First-principles data

Ir5Ce2B2 in R-3m | DFT (PBE) | formation energy -0.74 eV per atom
SrZnGeH2 in P3m1 | r2SCAN meta-GGA | formation energy -0.47 eV per atom
RuTi5Sb3 in P63/mcm | r2SCAN meta-GGA | calculated band gap 0.00 eV
Ba2UHfO6 in Fm-3m | r2SCAN meta-GGA | calculated band gap 0.72 eV
Pd5K10Cl24 in P4mm | HSEsol | calculated band gap 1.74 eV
Nb3Ra2KO10 in Cmc21 | HSE06 hybrid DFT | formation energy -2.80 eV per atom
AlCuK4Te4 in I222 | r2SCAN+rVV10 | volume 34.3 Å³ per atom
GaNaK2P2 in Ibam | DFT (PBE) | volume 26.1 Å³ per atom [experiment: volume 25.56 Å³/atom (diffraction)]
Cs3As (cesium arsenide) in Cmcm | HSE06 hybrid DFT | calculated band gap 1.11 eV
MoVNaCl6 in P312 | r2SCAN+U+rVV10 | volume 24.7 Å³ per atom
SnCuF6 in P-1, element: Li | r2SCAN meta-GGA | mean voltage of filling it with Li 2.90 V | capacity on filling it with Li 88 mAh/g
Ca3Fe2O6 in I4/mmm | DFT (PBE) | formation energy -2.21 eV per atom